DFT results

Measurements on Ga2Te5 (I4/m) find a smallest direct gap of 1.36 eV (film, optical absorption corrected for scattering). When Te-site Be (4-fold site) in digallium pentatelluride (I4/m, no. 87) (1 of 20 replaced) is calculated with r²SCAN, the theoretical largest energy gap near the Fermi level is 1.123 eV and the theoretical energy gap between occupied and unoccupied states is 1.123 eV.

When beryllium diphosphide (C2/c, no. 15) is calculated with GGA-PBEsol, the theoretical largest energy gap near the Fermi level is 0.717 eV and the theoretical energy gap between occupied and unoccupied states is 0.717 eV.